{"compound": "Ba1 Bi1 Li1 S1 Se2", "space_group": "Cmcm", "method": "hybrid DFT (HSE06)", "calculated smallest direct gap [eV]": 2.203}
{"compound": "C₇H₃F₂As", "space_group": "P2₁/m", "method": "r2SCAN+D3(BJ)", "calculated smallest direct gap [eV]": 2.688}
{"compound": "Br1 F3 Pd1 Tl2", "space_group": "Amm2", "system": "under +2.25% shear between [001] and [100]", "method": "GLLB-SC", "calculated smallest direct gap [eV]": 2.571}
{"compound": "kyanite (Al₂SiO₅)", "system": "under uniaxial strain of -1.5% in the [010] direction", "method": "TM", "calculated smallest direct gap [eV]": 6.052, "observed": "unstrained Al2SiO5 (kyanite, P-1): band gap 9.4 eV (300 K, normal-incidence specular reflectance)"}
{"compound": "rubidium silver platinum fluoride (RbAgPtF₆)", "space_group": "P312", "method": "DFT (r2SCAN)", "calculated smallest direct gap [eV]": 2.462}
{"compound": "In2NbSbO8", "space_group": "P2", "method": "LAK", "calculated smallest direct gap [eV]": 3.238}
{"compound": "PbZnSSe", "space_group": "R3m", "system": "at 2 GPa", "method": "rev-vdW-DF2", "calculated smallest direct gap [eV]": 1.044}
{"compound": "indium antimonide (InSb)", "method": "hybrid DFT (HSE06)", "calculated smallest direct gap [eV]": 0.334, "observed": "band gap 0.16 eV"}
{"compound": "Cl1 Cs1 F2", "space_group": "R3̄m", "method": "hybrid DFT (HSE06)", "remark": "doubtful: it relaxed to a cell whose proportions differ from the given one's by over 8%", "calculated smallest direct gap [eV]": 5.742, "hole effective mass mh* harmonically averaged over directions [m_e]": 4.777}
{"compound": "Ag3AlGa2S6", "space_group": "P31c", "system": "+2.4% uniaxial strain along [11-20], other dimensions held", "method": "B1WC", "calculated smallest direct gap [eV]": 2.223}
{"compound": "KYIn2Cl6", "space_group": "R3", "system": "+1.5% shear strain between [1-100] and [0001]", "method": "hybrid DFT (HSE06)", "calculated smallest direct gap [eV]": 4.790, "E_strain [meV per atom]": 0.141, "shear stress [GPa]": 0.085}
{"compound": "epsilon-InSe", "system": "under uniaxial strain of +1.2% in the [112̄0] direction", "method": "r2SCAN+D3(BJ)", "calculated smallest direct gap [eV]": 0.735, "observed": "unstrained InSe (P-6m2): band gap 1.31 eV (4 K, near-band-edge photoluminescence peak)"}
{"compound": "Ga6As3P2Sb", "space_group": "Cm", "method": "TASK", "calculated smallest direct gap [eV]": 1.171}
{"compound": "K2CaZrSe4", "space_group": "P2/m", "method": "hybrid DFT (HSE06)", "calculated smallest direct gap [eV]": 1.597}
{"compound": "silver tin thallium sulfide (AgSnTlS₃)", "space_group": "Cmcm", "system": "(001) in-plane biaxial strain of +1.6%", "method": "DFT (r2SCAN)", "calculated smallest direct gap [eV]": 0.651}
{"compound": "As1 Bi1 K4 Na2", "space_group": "P6̄m2", "method": "sX-LDA", "calculated smallest direct gap [eV]": 0.151}
{"compound": "strontium tin telluride (SrSn₂Te₃)", "space_group": "P3̄m1", "method": "DFT (r2SCAN)", "calculated smallest direct gap [eV]": 0.903}
{"compound": "yttrium scandium nitride (YScN₂)", "space_group": "C2/m", "method": "hybrid DFT (HSE06)", "calculated smallest direct gap [eV]": 1.672}
{"compound": "C₆H₈Al₂O₄", "space_group": "P1̄", "system": "at a pressure of 1.5 GPa", "method": "mBEEF", "calculated smallest direct gap [eV]": 3.810}
{"compound": "hafnium zirconium oxide (Hf₃ZrO₈)", "space_group": "Amm2", "system": "+3% (001) biaxial strain, out-of-plane dimension fixed", "method": "evGW0@r2SCAN", "calculated smallest direct gap [eV]": 5.921}
{"compound": "wurtzite-derived Mg₂PN₃", "system": "under uniaxial strain of -2.4% in the [010] direction", "method": "DFT (PBEsol)", "calculated smallest direct gap [eV]": 4.349}
{"compound": "Sn3Ge3Se5Te", "space_group": "P4mm", "method": "DFT (LDA)", "calculated smallest direct gap [eV]": 0.396}
{"compound": "As1 S1", "space_group": "C2/c", "method": "DSH", "calculated smallest direct gap [eV]": 3.212}
{"compound": "Cs2Cd2PBi", "space_group": "P4mm", "system": "on the lattice of Cs2Cd2AsBi", "method": "hybrid DFT (HSE06)", "remark": "doubtful", "calculated smallest direct gap [eV]": 0.426}